Simulation summary

[GGA-PBEsol] YLuSi2O7 (C2) (remark: without LO-TO splitting): top zone-centre optical mode = 1073 cm⁻¹
[r²SCAN] ordered Cd0.4Mg0.6S0.6Se0.4 (R3m): formation enthalpy = -1.2 eV/atom
[MACE-MPA-0 (machine-learned potential)] LiCu7O4 (C2/m): lowest q = 0 optical phonon frequency ν_opt (minus sign if imaginary) = 47.89 cm⁻¹
[GGA-PBEsol] Mg3Sb2P4 (P-43m), +2.4% biaxial strain in the (001) plane (remark: without LO-TO splitting): top zone-centre optical mode = 319 cm⁻¹
[LAK] Nb-Ag compound NbAg (P4/mmm), +3% biaxial strain in the (001) plane, other dimensions held: average DOS within approximately ±0.2 eV of the Fermi level = 1.004 states/eV per atom, Fermi velocity averaged over the Fermi surface = 5.015 10⁵ m/s
[GGA-PBEsol] Mn-Co-Ni compound Mn2CoNi2 (I4mm) (remark: doubtful): V/N = 10 Å3/atom
[PW91] Ni-Al compound Ni2Al5 (P63/mmc): theoretical band-gap energy = 0.0 eV
[r²SCAN] Cd3Ga2SiO8 (Cm): m_e* = 0.24 m_e
[HSE06@PBE] W2MoO9 (tungsten molybdenum oxide) (Cmmm), +3.6% biaxial strain in the (001) plane, other dimensions held: theoretical band-gap energy = 1.8 eV
[DFT-LDA] strontium magnesium molybdate (Sr2MgMoO6) (I4/m): theoretical band-gap energy = 2.1 eV [observed: band gap = 2.7 eV (powder, diffuse reflectance)]
[PET-OMat-S (machine-learned potential)] CdTiN2 (R-3m), +1.6% biaxial strain in the (0001) plane, other dimensions held: E_strained − E_unstrained = 8.693 meV per atom, mean biaxial stress (tension positive) = 7.203 GPa
[GGA-PBEsol] ordered Ba0.5Sr0.5Hf0.5Ti0.5O3 (F-43m), -2.4% biaxial strain in the (001) plane (remark: doubtful): E_strained − E_unstrained = 20.31 meV per atom
[optB88-vdW] scandium tantalate (ScTaO4) (P21/c): harmonic mean of the directional hole effective masses = 1.948 m_e
[HSE06@PBE] chalcopyrite silver indium telluride: theoretical minimum direct band gap = 0.855 eV [observed: smallest direct gap = 1.12 eV (300 K, absorption)]
[PBE+D3(BJ)] ordered W0.75Mo0.25S2 (P-6m2), -3% biaxial strain in the (0001) plane: V/N = 17 Å3/atom
[PBE+D3(BJ)] TaReSe3Te (P3m1), at 3 GPa (remark: doubtful): highest spin magnetic moment among all atomic sites = 0.347 μB